{"compound": "Bi2Sn2Te5", "space_group": "P-3m1", "method": "r2SCAN+rVV10", "average volume per atom [Å^3/atom]": 33.5}
{"compound": "Nb4Au", "space_group": "I4/m", "method": "DFT-r2SCAN", "average volume per atom [Å^3/atom]": 17.9}
{"compound": "1T-platinum diselenide", "space_group": "P-3m1", "method": "optB88-vdW", "average volume per atom [Å^3/atom]": 21.4, "lab value": "volume = 20.18 Å³/atom (diffraction)"}
{"compound": "HfVSi", "space_group": "P4/nmm", "method": "DFT-r2SCAN", "average volume per atom [Å^3/atom]": 15.8}
{"compound": "clausthalite (lead selenide)", "method": "DFT-r2SCAN", "average volume per atom [Å^3/atom]": 29.5, "lab value": "volume = 28.71 Å³/atom (diffraction)"}
{"compound": "CuZr4Se4S4", "space_group": "F-43m", "method": "DFT-r2SCAN", "average volume per atom [Å^3/atom]": 22.6}
{"compound": "ilmenite-type sodium bismuthate", "method": "optB86b-vdW", "average volume per atom [Å^3/atom]": 14.6, "lab value": "volume = 14.31 Å³/atom (diffraction)"}
{"compound": "LiCu4Zn8", "space_group": "I4/mmm", "method": "r2SCAN+rVV10", "average volume per atom [Å^3/atom]": 13.6}
{"compound": "Hf2HgN", "space_group": "Cmcm", "method": "DFT (LDA)", "average volume per atom [Å^3/atom]": 15.5}
{"compound": "Ca8Pt6Al(PF6)F42", "space_group": "R-3", "system": "spin polarization neglected", "method": "r2SCAN0", "average volume per atom [Å^3/atom]": 14.4}
{"compound": "GaAl2N3", "space_group": "Cmc21", "method": "DFT-HSE06", "average volume per atom [Å^3/atom]": 10.7}
{"compound": "Zn8In7BP8S8", "space_group": "R3m", "method": "B3LYP", "average volume per atom [Å^3/atom]": 22.9}
{"compound": "Sr7Al16GeSi16O64", "space_group": "P-3", "system": "spin polarization neglected", "method": "DFT-r2SCAN", "average volume per atom [Å^3/atom]": 13.6}
{"compound": "Mg2HgZnS4", "space_group": "I-42m", "method": "DFT-r2SCAN", "average volume per atom [Å^3/atom]": 22.6}
{"compound": "CTe2", "space_group": "I-42d", "system": "no spin", "method": "r2SCAN+rVV10", "average volume per atom [Å^3/atom]": 24.5}
{"compound": "Sr8HfTi7O24", "space_group": "I4mm", "method": "DFT-r2SCAN", "average volume per atom [Å^3/atom]": 12.2}
{"compound": "CaTiO3 (calcium titanate)", "space_group": "Amm2", "method": "DFT-HSE06", "average volume per atom [Å^3/atom]": 11.3, "lab value": "CaTiO3 (Pnma): volume = 11.18 Å³/atom (298 K, diffraction)"}
{"compound": "CuAu-ordered InGaP2", "space_group": "P-4m2", "method": "r2SCAN+rVV10", "average volume per atom [Å^3/atom]": 22.7}
{"compound": "Nd3Ni3Bi4", "space_group": "I-43d", "method": "DFT-r2SCAN", "average volume per atom [Å^3/atom]": 23.8}
{"compound": "Tl2S", "space_group": "P31m", "method": "r2SCAN+rVV10", "average volume per atom [Å^3/atom]": 28.9, "lab value": "Tl2S (R3): volume = 28.91 Å³/atom (diffraction)"}
{"compound": "Zr4AlN2", "space_group": "Cmcm", "method": "r2SCAN+rVV10", "average volume per atom [Å^3/atom]": 15.7}
{"compound": "ZnInAlTe4", "space_group": "I-4", "method": "r2SCAN+rVV10", "average volume per atom [Å^3/atom]": 32.2}
{"compound": "Hg2CdSe2S", "space_group": "Cm", "method": "r2SCAN+rVV10", "average volume per atom [Å^3/atom]": 27.6}
{"compound": "W31Zn", "space_group": "Fm-3m", "method": "DFT-r2SCAN", "average volume per atom [Å^3/atom]": 15.8}